Formula & Symmetry & Case & Functional & V/N [Å³ per atom] & expt. \\
\hline
MnP-type NiGe & - & - & HISS & 12.9 & volume 13.40 Å³/atom (diffraction) \\
MgZnAsI & R-3m & - & PET-OMat-S+D3(BJ) (machine-learned potential) & 24.1 & - \\
monoclinic NbAsP & C2/m & - & PET-OMAD-S (machine-learned potential) & 16.8 & - \\
Sr2IrCuC & P4/mmm & - & r²SCAN+SOC & 22.8 & - \\
Cd6SeS3Te2 & C2 & - & Stillinger-Weber (force field) & 28.1 & - \\
rhombohedral LaCuPdIn & R3m & - & PBEsol & 21.0 & - \\
monoclinic Ba$_4$Hg$_2$BiAsSb$_2$ & Pm & - & r²SCAN0 & 36.6 & - \\
AlB2-type TiB$_2$ & P6/mmm & - & LDA & 8.2 & volume 8.55 Å³/atom (diffraction) \\
AgO & P42/mmc & - & vdW-DF & 16.1 & AgO (C2/c): volume 13.33 Å³/atom (diffraction) \\
anatase TiO$_2$ & I4$_1$/amd & +1.5% uniaxial strain parallel to [110] & Buckingham (force field) & 11.4 & unstrained TiO2 (I41/amd): volume 12.01 Å³/atom (diffraction) \\
Si3GeS6Se2 & P1 & - & PET-MAD-S 1.6+D3(BJ) (machine-learned potential) & 26.1 & - \\
tetragonal Rb$_2$NiBr$_5$ & I4mm & - & PBEsol & 32.6 & - \\
rhombohedral Y$_2$Co$_3$Al & R$\bar{3}$m & - & PET-OMat-S (machine-learned potential) & 16.0 & - \\
cubic RuPt$_7$ & Fm$\bar{3}$m & - & GFN1-xTB (tight binding) & 17.0 & - \\
Sr2Ca2Cd2P2BiSb & Cm & - & PBEsol & 27.8 & - \\
MgIn3 & Fmmm & - & r²SCAN+rVV10+SOC & 23.9 & - \\
tetragonal BaAg$_2$SiSe$_4$ & I$\bar{4}$2m & (001) in-plane biaxial strain of +0.5% & PBEsol & 25.3 & - \\
cubic NaRa$_2$O$_6$Br & Fm$\bar{3}$m & (001) in-plane biaxial strain of -0.5% & PBEsol & 14.2 & - \\
B3 BeTe & - & - & WC & 22.1 & - \\
trigonal Y$_2$O$_2$Se & P$\bar{3}$m1 & - & r2SCAN & 17.3 & - \\
LaAs2O4Br & P4/mmm & - & r2SCAN & 15.7 & - \\
ScWO4 & Cmmm & - & PBEsol+U & 11.6 & - \\
orthorhombic TaPt & Amm2 & - & PBEsol & 16.3 & - \\
hexagonal GaAs & P6$_3$/mmc & - & N12 & 18.3 & GaAs (F-43m): volume 22.59 Å³/atom (diffraction) \\
monoclinic Li$_2$SnI$_4$ & C2/m & - & r2SCAN & 37.5 & - \\
W4PdSi5 & P4/mmm & - & HSE06 & 14.0 & - \\
InAl2BN4 & P-42m & - & PBEsol+D3(BJ) & 10.1 & - \\
BaNi2Si2N & I4/mmm & - & PBEsol & 15.2 & - \\
LiAlSn2O6 & R3 & - & r2SCAN & 10.6 & - \\
rhombohedral TaPd$_3$ & R$\bar{3}$m & - & PBEsol & 15.0 & TaPd3 (I4/mmm): volume 15.01 Å³/atom (diffraction) \\
delafossite AgInO2 & R-3m & +2% uniaxial strain along [11-20] & r2SCAN & 15.0 & unstrained AgInO2 (R-3m): volume 14.63 Å³/atom (diffraction) \\
rhombohedral Pb$_2$Sn$_2$MgTe$_5$ & R3m & - & PBEsol & 31.0 & - \\